Computed values

With DFT (PBEsol), we obtain for a (010)-oriented surface of Ti2PtNiSi2 (space group P2_1/m) (5.6 Å film) a surface energy per unit area of 2.65 J/m2.

With DFT (PBEsol), we obtain for C substituting for N (site 2 of 2) in TaNbN (space group P31m) (1 in 9) a ΔE_sub of 1.40 eV.

With vdW-DF-cx, we obtain for ordered In0.5Ga0.5Te (space group P-6m2) a theoretical gap between the highest occupied and lowest unoccupied levels of 0.179 eV.

With DFT (PBE), we obtain for the neutral point defect V(Se) (6-fold site) in Ti3Se4 (space group P6_3/m) (28-atom cell, Se-rich) (remark: doubtful: it includes the strain energy of another functional's geometry) a formation energy E_f of 3.27 eV.

Calculations on a nanosheet of hafnium(IV) oxide (HfO2) (space group P-3m1) (1 layer) with PBE+D3(BJ) yield an E_vac − E_VBM of 7.90 eV.

Calculations on a nanosheet of ordered W0.5Mo0.5Te2 (space group Cm) (2 layers) with HSE06@PBE yield a theoretical bandgap energy of 1.48 eV.

Calculations on the neutral point defect O(i) in Pt2Al3 (space group P-3m1) (30-atom cell) with DFT (PBEsol) yield a D(E) averaged from about 0.4 eV below to about 0.4 eV above EF of 0.208 states/eV per atom.

With DFT (PBEsol), we obtain for ThCoAu (space group P6_3/mmc) (remark: doubtful: the cell and its end members may not have kept one structure) an E_mix (ref. ThAu2 and ThCo2, both P6/mmm) of 185.8 meV atom⁻¹.

Calculations on the point defect Al(Si) (site 5 of 5) in SnSi5C6 (space group P3m1) (1 in 15) with MACE-MPA-0 (machine-learned potential) yield a ΔE_sub of 0.30 eV.

Calculations on W4As3Te2I3 (space group Pm) with DFT-LDA yield a D(E) averaged from about 0.4 eV below to about 0.4 eV above EF of 0.467 states/eV per atom.

With hybrid DFT (HSE06), we obtain for a sheet of CrCl3 a maximum spin magnetic moment on a single atom of 2.750 Bohr magnetons.

Calculations on a (110)-oriented surface of Ge2N2O (space group Cmc2_1) (14.8 Å film) with DFT (PBEsol) yield a CBM depth below vacuum of 4.47 eV.

With SCAN, we obtain for a (10-10)-oriented surface of mercury(II) selenide (HgSe) (space group P3_221) (12.4 Å film) a theoretical direct gap Eg,dir of 1.588 eV. Experiment gives bulk HgSe (F-43m) a band gap of 0.0 eV (zero-gap material).

With hybrid DFT (HSE06), we obtain for a (100)-oriented surface of beta-lithium metagallate (8.1 Å film) a CBM depth below vacuum of 3.24 eV.

With DFT (PBE), we obtain for the (100) surface of HfZrO4 (space group I-4m2) (4.0 Å film) a CBM depth below vacuum of 2.90 eV.

Calculations on a (110)-oriented surface of cubic mercury(II) telluride (space group F-43m) (9.2 Å film) with MS2 yield a theoretical bandgap energy of 0.78 eV. When bulk HgTe (F-43m) is measured, the band gap is 0 eV (a semimetal, at an unstated temperature).